HSE06 hybrid DFT predicts that Bi2O2Te [I4/mmm] (+3% uniaxial strain along [001]) has a calculated band gap of 0.00 eV. SCAN gives TaNb2MoP4 [P3m1] a calculated band gap of 0.00 eV. HISS predicts that Ta4CO [C2/m] has a calculated band gap of 0.00 eV. MS-PBEl gives RhPt [Pm-3m] a calculated band gap of 0.00 eV. r2SCAN meta-GGA predicts that CaK2S4Zr [P2/m] has a calculated band gap of 1.49 eV. WC gives Ta2TiCo9 [P-3m1] (-1.5% biaxial strain in the (0001) plane) a calculated band gap of 0.00 eV. HISS gives BrF2Rb [P63/mmc] (biaxial ε∥ = +1%, (0001) plane) a calculated band gap of 5.56 eV. HSE06 hybrid DFT gives AgAl2Au [P4mm] a calculated band gap of 0.00 eV. N12 predicts that BiCl6MgTl [P312] (biaxial ε∥ = -1.2%, (11-20) plane) has a calculated band gap of 3.69 eV. LDA+SOC gives ordered Zr0.5Ti0.5Te2 [P2/m] (biaxial ε∥ = +2.4%, (100) plane) a calculated band gap of 0.00 eV. optPBE-vdW predicts that GeHfPdSi [Pmn21] has a calculated band gap of 0.00 eV. PBE0 predicts that Na4AuIBrCl [P2/m] (+0.8% uniaxial strain along [001]) has a calculated band gap of 3.50 eV. HSE06 hybrid DFT predicts that KLiHgF6 [P312] has a calculated band gap of 0.00 eV. HSE06 hybrid DFT predicts that L10 PtV (biaxial ε∥ = -2%, (001) plane) has a calculated band gap of 0.00 eV. WC gives F2Sr2Te [I4/mmm] a calculated band gap of 2.33 eV. DFT (PBEsol) predicts that InLi2Na3O4 [C2] has a calculated band gap of 1.14 eV. HSE06 hybrid DFT gives La2NaO6Ta [P21/c] (biaxial ε∥ = -2.4%, (010) plane) a calculated band gap of 5.61 eV. DFT-LDA predicts that BN [P-6m2] has a calculated band gap of 4.18 eV. In experiments on BN (P-6m2), the optical gap is 6.04 eV (deep-UV cryogenic micro-photoluminescence of the exciton). DSH gives MgAl2O4 spinel [Fd-3m] a calculated band gap of 9.03 eV. r2SCAN meta-GGA gives Fe7Ga [I4/mmm] ((110) in-plane biaxial strain of +3%, no out-of-plane cell relaxation) a calculated band gap of 0.00 eV. HSE06 hybrid DFT predicts that Ba2SrSeO6 [Fm-3m] has a calculated band gap of 4.54 eV. HSE06+D3(BJ) predicts that CSe2V2 [R-3m] (lattice parameters set to Nb2CSe2 values) has a calculated band gap of 0.00 eV. HSE12+SOC gives AgCaGa2Si [Imm2] (lattice parameters set to CaCuGa2Si values) a calculated band gap of 0.00 eV. BLYP gives wolframite-type magnesium molybdate a calculated band gap of 2.25 eV. Experimentally, MgMoO4 (C2/m) has an optical gap of 4.97 eV (the energy at which the edge's Urbach tails converge, from 100 to 500 K, by optical absorption, on a single crystal).